formula  symmetry  case  theory  result  measured
Y6InSnC2  #225  -  GGA-PBEsol  density of states within about 0.2 eV of the Fermi level 0.307 states/eV per atom; shear modulus (Hill average) 69.00 GPa; Young's modulus (Hill average) 163.7 GPa; elastic constant C11 193.1 GPa; elastic constant C12 33.81 GPa; elastic constant C44 62.69 GPa  -
TiRuCu2  #123  -  HSE  density of states within about 0.2 eV of the Fermi level 0.122 states/eV per atom; shear modulus (Hill average) 79.47 GPa; Young's modulus (Hill average) 208.8 GPa; elastic constant C11 262.1 GPa; elastic constant C12 208.3 GPa; elastic constant C13 122.9 GPa  -
Ti2TaRe3  #156  -  r2SCAN+D3(BJ)+SOC  density of states within about 0.2 eV of the Fermi level 0.643 states/eV per atom  -
Ni2AgGa2  P-3m1  -  r2SCAN-L  density of states within about 0.2 eV of the Fermi level 0.466 states/eV per atom  -
Ti2InC  P63/mmc  -2.25% uniaxial strain along [0001]  GGA-PBEsol  density of states within about 0.2 eV of the Fermi level 0.304 states/eV per atom; energy relative to the unstrained cell 5.967 meV/atom; uniaxial stress, positive in tension -5.795 GPa  -
PbSi3Ge4  R3m  -  optB88-vdW  density of states within about 0.2 eV of the Fermi level 0.136 states/eV per atom  -
Y3LuB4  Cm  +0.8% biaxial strain in the (001) plane  r2SCAN+SOC  density of states within about 0.2 eV of the Fermi level 0.585 states/eV per atom  -
LaRh2Si2N  #139  -  rev-vdW-DF2  density of states within about 0.2 eV of the Fermi level 0.373 states/eV per atom  -
Ga2InNSb2  #44  -  GGA-PBEsol  density of states within about 0.2 eV of the Fermi level 0.093 states/eV per atom; shear modulus (Hill average) 32.79 GPa; Young's modulus (Hill average) 84.62 GPa; Poisson's ratio (Hill average) 0.290; longitudinal speed of sound in a polycrystal 4.263 km/s; transverse speed of sound in a polycrystal 2.317 km/s  -
InGa3BSb5  #160  -  HSE03  density of states within about 0.2 eV of the Fermi level 0.036 states/eV per atom  -
TaCu2Al3  P4/mmm  on the lattice of TaCu2Zn3  r²SCAN  density of states within about 0.2 eV of the Fermi level 0.322 states/eV per atom; Drude plasma energy (mean over directions) 5.045 eV; Drude plasma energy (in the basal plane) 5.340 eV; Drude plasma energy (along c) 4.397 eV; resistivity times mean free path, ρλ (mean over directions) 13.64 10⁻¹⁶ Ω m²; resistivity times mean free path, ρλ (in the basal plane) 12.21 10⁻¹⁶ Ω m²  -
TiPt  #11  -  v2-sregTM  density of states within about 0.2 eV of the Fermi level 0.852 states/eV per atom; mean Fermi velocity 3.571 10⁵ m/s  -
CaLaPdCu  #216  -  HSE12  density of states within about 0.2 eV of the Fermi level 0.459 states/eV per atom; mean Fermi velocity 6.910 10⁵ m/s  -
CoPdO2  R-3m  on the lattice of RhPdO2  r²SCAN  density of states within about 0.2 eV of the Fermi level 0.210 states/eV per atom; mean Fermi velocity 4.216 10⁵ m/s; Drude plasma energy (mean over directions) 3.158 eV; Drude plasma energy (in the basal plane) 3.858 eV; resistivity times mean free path, ρλ (mean over directions) 25.78 10⁻¹⁶ Ω m²; resistivity times mean free path, ρλ (in the basal plane) 17.27 10⁻¹⁶ Ω m²  unstrained CoPdO2 (R-3m): plasma energy = 4.09 eV (single crystal, in the basal plane, Drude fit to the optical conductivity)
CdZnPb2Bi4  #82  -  LDA  density of states within about 0.2 eV of the Fermi level 0.168 states/eV per atom; shear modulus (Hill average) 13.59 GPa; Young's modulus (Hill average) 36.64 GPa; elastic constant C11 51.31 GPa; elastic constant C12 34.62 GPa; elastic constant C13 34.10 GPa  -
WC2  R-3m  on the lattice of WB2  r2SCAN+SOC  density of states within about 0.2 eV of the Fermi level 0.384 states/eV per atom  -
Cu4Al  #12  -  rev-vdW-DF2  density of states within about 0.2 eV of the Fermi level 0.291 states/eV per atom  -
Sc3MgIn2  P4/mmm  -  GGA-PBEsol  density of states within about 0.2 eV of the Fermi level 0.751 states/eV per atom; shear modulus (Hill average) 31.14 GPa; Young's modulus (Hill average) 80.80 GPa; elastic constant C11 78.56 GPa; elastic constant C12 57.34 GPa; elastic constant C13 61.89 GPa  -
hexagonal Sc3In  P63/mmc  -  HISS  density of states within about 0.2 eV of the Fermi level 1.115 states/eV per atom  -
Ir3Zn  P4/mmm  -  vdW-DF-cx  density of states within about 0.2 eV of the Fermi level 0.690 states/eV per atom; mean Fermi velocity 5.084 10⁵ m/s  -
Ti4ZrRh  #123  -  GGA-PBEsol  density of states within about 0.2 eV of the Fermi level 0.998 states/eV per atom; shear modulus (Hill average) 54.39 GPa; Young's modulus (Hill average) 143.4 GPa; elastic constant C11 227.6 GPa; elastic constant C12 77.66 GPa; elastic constant C13 107.7 GPa  -
ZrPtAg  #107  -  HSE  density of states within about 0.2 eV of the Fermi level 0.295 states/eV per atom; mean Fermi velocity 6.500 10⁵ m/s; shear modulus (Hill average) 62.64 GPa; Young's modulus (Hill average) 165.2 GPa; elastic constant C11 210.8 GPa; elastic constant C12 156.4 GPa  -
TaNiAs  #189  -  GGA-PBEsol  density of states within about 0.2 eV of the Fermi level 0.538 states/eV per atom; shear modulus (Hill average) 71.23 GPa; Young's modulus (Hill average) 192.3 GPa; elastic constant C11 313.2 GPa; elastic constant C12 141.3 GPa; elastic constant C13 189.7 GPa  -
Hf3S2SeTe3  R3  -3% biaxial strain in the (0001) plane  optB88-vdW  density of states within about 0.2 eV of the Fermi level 0.274 states/eV per atom  -